Calculated properties

According to GGA-PBEsol, Na2NiO2 in No. 139 (remark: not the ground state; doubtful) has an average DOS within approximately ±0.2 eV of the Fermi level of 0.194 states/eV per atom and a DOS spin polarization near E_F of -99.98 %.
In experiments on Pd (Fm-3m), the shear modulus is 46 GPa, the Young's modulus is 121 GPa, the C11 is 227.1 GPa (single crystal, 300 K) and the C12 is 176 GPa (single crystal, 300 K). At the GGA-PBEsol level, palladium (Pd) shows an average DOS within approximately ±0.2 eV of the Fermi level of 2.144 states/eV per atom, a mean Fermi speed of 2.951 10⁵ m/s, a polycrystalline shear modulus in the Voigt-Reuss-Hill approximation of 52.79 GPa, an E_VRH of 145.9 GPa, a C11 of 245.6 GPa and a C12 of 185.8 GPa.
At the AM05 level, ScVPt2 in No. 38 shows an average DOS within approximately ±0.2 eV of the Fermi level of 0.832 states/eV per atom and a mean Fermi speed of 2.540 10⁵ m/s.
At the GGA-PBE level, Ag5CuSn2 in No. 25 (ε = +1% along [010], all other strain components zero) shows an average DOS within approximately ±0.2 eV of the Fermi level of 0.290 states/eV per atom, an elastic strain energy of 0.553 meV/atom and a uniaxial stress (tension positive) of 1.074 GPa.
According to LAK, B2 YIr (remark: doubtful: the k-mesh, or the interpolation on it, may be too coarse) has an average DOS within approximately ±0.2 eV of the Fermi level of 0.189 states/eV per atom and a mean Fermi speed of 2.298 10⁵ m/s.
According to GGA-PBEsol, Au2AsCl in No. 160 has an average DOS within approximately ±0.2 eV of the Fermi level of 0.312 states/eV per atom and a mean Fermi speed of 5.257 10⁵ m/s.
According to vdW-DF-C09, HfVN2 in Pmmn has an average DOS within approximately ±0.2 eV of the Fermi level of 0.463 states/eV per atom.
According to GGA-PBEsol, Cs2LiAsI6 in P4/mmm (+3% biaxial strain in the (001) plane) has an average DOS within approximately ±0.2 eV of the Fermi level of 0.406 states/eV per atom, an elastic strain energy of 8.041 meV/atom and a mean biaxial stress (tension positive) of 1.058 GPa.
At the GGA-PBE level, Rh3Cu3Sn2 in No. 166 shows an average DOS within approximately ±0.2 eV of the Fermi level of 0.646 states/eV per atom.
At the r²SCAN level, VWC2 in No. 25 (-4.5% (001) biaxial strain) shows an average DOS within approximately ±0.2 eV of the Fermi level of 0.591 states/eV per atom, a mean Fermi speed of 3.430 10⁵ m/s, an elastic strain energy of 104.8 meV/atom and a mean biaxial stress (tension positive) of -40.81 GPa.
According to GGA-PBEsol, TaSi2 in P6422 (on the lattice of CrSi2) has an average DOS within approximately ±0.2 eV of the Fermi level of 0.370 states/eV per atom.
According to RPBE, WMo in R-3m has an average DOS within approximately ±0.2 eV of the Fermi level of 0.787 states/eV per atom.
At the GGA-PBE level, TaV2MoO6 in No. 146 (uniaxially strained by -0.5% along [0001]) shows an average DOS within approximately ±0.2 eV of the Fermi level of 0.462 states/eV per atom, a DOS spin polarization near E_F of 75.62 %, a maximum local spin moment of 1.474 μB, an elastic strain energy of 0.157 meV/atom and a uniaxial stress (tension positive) of -1.068 GPa.
According to GGA-PBEsol, Fe3Pt2Ni5 in No. 12 has an average DOS within approximately ±0.2 eV of the Fermi level of 1.138 states/eV per atom, a DOS spin polarization near E_F of -66.61 % and a maximum local spin moment of 2.794 μB.
At the revPBE level, Ga2NP in P3m1 (-3% biaxial strain in the (0001) plane, other dimensions held) shows an average DOS within approximately ±0.2 eV of the Fermi level of 0.088 states/eV per atom.
According to LDA, ordered Sn0.5Ge0.5OSe in No. 65 has an average DOS within approximately ±0.2 eV of the Fermi level of 0.424 states/eV per atom.